At the PET-OMat-S (machine-learned potential) level, Au1 In2 Pd6 (C2/m, #12) shows a formation energy from the elements of -0.38 eV per atom.
According to LDA, orthorhombic silicon diselenide (Ibam, #72) (-3% (001) biaxial strain) has a lowest q = 0 optical phonon frequency ν_opt (minus sign if imaginary) of 61.99 cm⁻¹.
According to PBEsol, Co2 P2 Y1 (P4/nmm, #129) has a volume per atom of 13.4 Å³/atom.
At the HSE06 level, Na1 O5 P1 Sn1 (C2/c, #15) shows a ⟨d_NN⟩ (Sn site, 6-fold coordination) of 2.058 Å.
At the OFR2 level, In4 S1 Se1 (R-3m, #166) (under an applied pressure of 1 GPa) shows a computed energy gap of 0.00 eV.
According to HSE06, Ga1 Li1 Ni1 Pt1 (F-43m, #216) has a formation energy from the elements of -0.65 eV per atom.
At the r2SCAN level, La2 Li1 Ni1 Si4 (Amm2, #38) shows a volume per atom of 18.7 Å³/atom.
According to HSE06+D3, C2 N4 O4 Te3 (C2/c, #15) has a cell parameter a of 14.36 Å, a unit cell dimension b of 9.144 Å, a lattice constant c of 9.192 Å, a density of 3.564 g/cc, a mean NN distance of 1.506 Å and a β (conventional cell) of 125.5 degrees.
At the mTASK level, V3Se4Te2 (P-6m2) shows a net spin moment of 0.36 Bohr magnetons per atom.
According to WC, Al5PAs2Sb2 (I-4m2) (on the lattice of Ga5PAs2Sb2) has a computed minimum vertical band gap of 0.823 eV.
According to PBEsol, Cs2 Te3 (Cmc21, #36) (-2% axial strain in the [100] direction) has an electron band mass of 0.73 m0.
Measurements on P (black phosphorus (orthorhombic), Cmce) find a band gap of 0.33 eV (4.4 K, scanning tunneling spectroscopy). At the vdW-DF-cx level, phosphorus (P) (R-3m, #166) shows a computed minimum vertical band gap of 3.132 eV.
At the rSCAN level, BiTe (P63/mmc) (remark: doubtful) shows a N(E) within ~0.2 eV of E_F of 0.825 states/eV per atom and a total energy with respect to the NaCl-type structure of 180.2 meV atom⁻¹.
When unstrained CdSe (P63mc) is measured, the volume is 28.05 Å³/atom (diffraction). According to Stillinger-Weber (force field), wurtzite CdSe (P63mc) (-1.2% uniaxial strain along [1-100]) has a volume per atom of 27.5 Å³/atom.
At the HSEsol level, Ru2 Y3 Zn4 (C2/m, #12) (+1% (001) biaxial strain) shows a computed energy gap of 0.00 eV.
At the r2SCAN level, Ca2Au4GaGe3 (P-4m2) (+1% uniaxial strain along [001], other dimensions held) shows a N(E) within ~0.2 eV of E_F of 0.392 states/eV per atom.